Simulation summary

In the lab, K2Cu(CO3)2 (Fdd2) shows a volume of 14.11 Å³/atom (diffraction). Calculations on K2Cu(CO3)2 (Fdd2) with r2SCAN+U yield a V/N of 14 Å³/atom.
Calculations on CaGeO<sub>3</sub> (C2/c) with r2SCAN yield a largest principal value of the r2SCAN BTE lattice thermal conductivity tensor at 300 K of 6.43 W m-1 K-1.